DFT results

rSCAN predicts that ordered Cd$_{0.25}$Zn$_{0.75}$O (P$\bar{4}$m2) ((001)-plane biaxial strain: -0.75%) has a calculated min. direct gap of 0.639 eV. Experimentally, Cd0.25Zn0.75O (alloy, P63mc) has a band gap of 2.46 eV (film, near-band-edge luminescence).

HSE06 gives KMn$_2$F$_7$ (Cmmm) an enthalpy of formation of -2.74 eV per atom.